Calculated properties

| formula | space group | system | functional | remark | result | experimental value |
|---|---|---|---|---|---|---|
| triclinic Sc₂SnSi₃O₁₁ | P1, #1 | - | HSE06+D3(BJ) | - | atomic volume 14.2 Å³ per atom | - |
| hexagonal molybdenum dinitride (MoN₂) | P6̄m2, #187 | - | PBEsol on HSE06 bands with spin–orbit coupling | - | hole mobility perpendicular to the c axis at 300 K 1951 cm²/Vs; hole mobility along the c axis at 300 K 5068 cm²/Vs; average hole mobility in the strained plane at 300 K 1951 cm²/Vs; p-type carrier mobility at 300 K, perpendicular to the plane of applied strain 5068 cm²/Vs | - |
| rhombohedral CuPd₃Ni₄ | R3̄m, #166 | - | DFT (PBEsol) | - | magnetic moment 0.44 Bohr magnetons per atom | - |
| Mg2Zn3Se5 | R3m | - | r2SCAN meta-GGA | doubtful | c-axis κ_lat at 300 K 9.124 W/(m·K) | - |
| monoclinic MgZnSeTe | Cc, #9 | - | PET-OMat-S (machine-learned potential) | - | enthalpy of formation -0.81 eV/atom | - |
| Pt2Ag2Zn | I4/mmm | - | vdW-DF3-opt1 | - | atomic volume 15.4 Å³ per atom | - |
| monoclinic Ba₂CaSnTe₄ | P2/m, #10 | - | PET-OMat-S (machine-learned potential) | - | isotropic shear modulus μ (Hill approximation) 18.52 GPa; E_Hill 46.68 GPa; Poisson's ratio ν_H in the Hill approximation 0.260; polycrystalline longitudinal sound velocity 3.356 km s⁻¹; transverse sound velocity v_t of the polycrystalline aggregate 1.910 km s⁻¹; Debye temperature (elastic) 187.1 K | - |
| orthorhombic Ba₂Pt₂SnSbGe₄ | Amm2, #38 | - | r2SCAN meta-GGA | doubtful: the average over energy may be far from the value at the Fermi level itself, and can even change the other way | density of states within about 0.4 eV of the Fermi energy 0.322 states/eV per atom | - |
| cubic niobium monoxide (NbO) | Pm3̄m, #221 | +3% equibiaxial strain in (110), other strain components zero | HSEsol+SOC | - | calculated band-gap energy 0.00 eV | unstrained NbO (Pm-3m): band gap = 0 eV (a metal, no gap) |
| tetragonal Rh₂PdSb | I4/mmm, #139 | - | DFT-LDA | - | atomic volume 14.9 Å³ per atom | - |
| tetragonal Y₂CdCu₃ | P4mm, #99 | - | PET-OMat-S (machine-learned potential) | - | isotropic shear modulus μ (Hill approximation) 24.62 GPa; E_Hill 66.20 GPa; elastic modulus C11 91.82 GPa; elastic modulus C12 54.49 GPa; elastic modulus C13 63.67 GPa; elastic modulus C33 93.20 GPa | - |
| tetragonal Cs₂AuI | P4/mmm, #123 | - | SevenNet-l3i5 (machine-learned potential) | - | elastic modulus C44 3.35 GPa; Poisson's ratio ν_H in the Hill approximation 0.336; polycrystalline longitudinal sound velocity 1.868 km s⁻¹; transverse sound velocity v_t of the polycrystalline aggregate 0.928 km s⁻¹; Debye temperature (elastic) 86.37 K | - |